| compound | space group | case | functional | remark | result | experimental value |
|---|---|---|---|---|---|---|
| MoTe₂ | - | 2D form, +1% in-plane biaxial strain | DFT-PBE | - | mean distance to the nearest neighbour 2.749 Å; height between the outermost atoms 3.598 Å; shortest distance from Mo to its first shell of neighbours 2.749 Å; longest distance from Mo to its first shell of neighbours 2.749 Å | - |
| Ga2AlC2 | I4/mmm | - | MACE-MPA-0 (machine-learned potential) | doubtful: it relaxed to a cell whose proportions differ from the given one's by over 8% | formation energy 0.75 eV per atom | - |
| CsCaI2Br | Pmmm | +1% biaxial strain in the (001) plane | HSE06@PBE | - | calculated smallest direct gap 4.707 eV | - |
| Na₆AsPSe₈ | P4̄ | biaxially strained by -0.75% in the (001) plane | MACE-MPA-0 (machine-learned potential) | doubtful | energy relative to the unstrained cell 0.342 meV/atom; mean in-plane stress, positive in tension -0.282 GPa | - |
| 4H-SiC | - | biaxially strained by -2.4% in the (0001) plane | Tersoff (force field) | - | volume 9.9 Å³ per atom | unstrained SiC (R3m): volume = 10.36 Å³/atom (diffraction) |
| Ir₂PtNiSi₄ | Pm | - | SevenNet-0 (machine-learned potential) | - | formation energy -0.67 eV per atom | - |
| LaN₃O₆ | R3m | biaxially strained by -1.2% in the (0001) plane | DFT-PBEsol | - | strain normal to the (0001) plane 1.058 % | - |
| cubic perovskite BaTiO₃ | - | - | PBE+U | - | electron effective mass 0.69 electron masses | BaTiO3 (P4mm): electron mass = 6.5 m_e |